Calculated properties

AgCuHgGeSe4 (space group I-4) ((100) biaxial strain, ε = -0.5%) was studied in HSE06 hybrid DFT, where its calculated minimum direct band gap equals 0.411 eV.

Within MACE-MPA-0 (machine-learned potential), Al3GaN4 (space group P-4m2) is found to have a formation enthalpy of -1.22 eV per atom.

Within r2SCAN meta-GGA, Ba2Mg3CdGe4 (space group C222) is found to have a polycrystalline P-wave velocity of 4.443 km s⁻¹, a transverse sound velocity vt of the polycrystalline aggregate of 2.734 km s⁻¹ and a Debye temperature (elastic) of 308.2 K.

Within r2SCAN meta-GGA, V4Mo (space group R-3m) (remark: without LO-TO splitting) is found to have a highest phonon wavenumber at q = 0 (without LO–TO splitting) of 265 cm^-1.

Hg5MgSe2Te4 (space group P3m1) was studied in M05, where its calculated E_gap equals 1.04 eV.

HfCu4Al3 (space group P4/mmm) (on the lattice of HfIr4Al3) was studied in DFT-LDA, where its DOS near EF (about ±0.2 eV) equals 0.302 states/eV per atom.

FrK3I4 (space group Cmmm) was studied in r2SCAN meta-GGA, where its formation enthalpy equals -1.81 eV per atom.

PbCd3Se3Te (space group Pmm2) ((010) in-plane biaxial strain of +3%, no out-of-plane cell relaxation) was studied in B3LYP, where its calculated E_gap equals 2.27 eV.

MgCd3Zn2Se6 (space group P1) was studied in vdW-DF2, where its formation enthalpy equals -0.80 eV per atom.

InGeSb2 (space group R-3m) was studied in BEEF-vdW, where its lowest optical-branch frequency at the BZ center (negative for an imaginary mode) equals 72.58 cm^-1.

Ru2CoAl4 (space group R-3m) was studied in r2SCAN meta-GGA, where its lowest optical-branch frequency at the BZ center (negative for an imaginary mode) equals 109.5 cm^-1.

tetragonal lead titanate (space group P4mm) ([100] axis strained uniaxially by -2.4%) was studied in SevenNet-0 (machine-learned potential), where its atomic volume equals 14.3 A^3/atom. Experiment gives unstrained PbTiO3 (P4mm) a volume of 12.63 Å³/atom (diffraction).